[HSE] Pt₂Pd₃Cu (space group P4/mmm), neutral Pt vacancy defect, supercell size: 54 atoms: density of states within about 0.4 eV of the Fermi energy = 0.835 states/eV per atom
[PET-OMat-S+D3(BJ) (machine-learned potential)] ordered InSe₀.₈₇₅S₀.₁₂₅ (space group P3m1), neutral antisite S on the Se sublattice (site 5 of 7), 48-atom supercell, elemental reference states: defect formation energy = -0.21 eV
[MS1] Na2H4AlO4Cl (space group P4/nmm), N substituting for O, 1 in 16 (remark: doubtful): calculated maximum bandgap in the neighbourhood of the Fermi energy = 2.475 eV
[LDA (VWN)] MoB (molybdenum monoboride) (space group C2/c), substitutional Pt impurity at the Mo site, substitution level 1/14: density of states within about 0.4 eV of the Fermi energy = 0.449 states/eV per atom
[HSE] CsLiHgTe2 (space group I-4m2), Mn substituting for Li, 1 in 5 (remark: doubtful: the moment doesn't fit the electron count, so bands are partly filled on this k-mesh): calculated maximum bandgap in the neighbourhood of the Fermi energy = 1.135 eV, calculated ε(lowest unoccupied) − ε(highest occupied) = 0.000 eV, net spin magnetic moment per cell = 4.504 Bohr magnetons, largest atomic spin magnetic moment = 4.472 Bohr magnetons
[GGA-PBEsol] Ti (titanium) (space group C2/m), Hf substitutional (site 1 of 2), substitution level 1/36: ΔE_sub = 0.16 eV
[HSE] tetragonal lanthanum vanadate: calculated maximum bandgap in the neighbourhood of the Fermi energy = 4.577 eV, calculated ε(lowest unoccupied) − ε(highest occupied) = 4.577 eV; vs lab value: LaVO4 (monoclinic monazite, P21/c): band gap 3.5 eV (powder)
[r²SCAN] CaZn3In4N4 (space group I4mm) (remark: doubtful: the cell and its end members may not have kept one structure): energy of mixing ΔE_mix (reference states: CaInN and ZnInN, both in space group P4/nmm) = 123.3 meV/atom
[GGA-PBEsol] SrPt3P (space group Pm): density of states within about 0.4 eV of the Fermi energy = 0.490 states/eV per atom
[GGA-PBEsol] Ba₃SrAg (space group Pm-3m), substitutional Pd impurity at the Ag site, doped with 14.3% palladium: density of states within about 0.4 eV of the Fermi energy = 1.134 states/eV per atom
[r²SCAN] C14 Laves phase TaV₂(10-10), 8.7 Å thin film: work function Φ = 4.15 eV
[HSE] Ca2WO5 (space group C2), (001) surface, 16.1 Å film: avg. NN distance r_NN = 1.950 Å, slab thickness between the outermost nuclei = 14.04 Å, minimum atomic pair distance r_min = 1.775 Å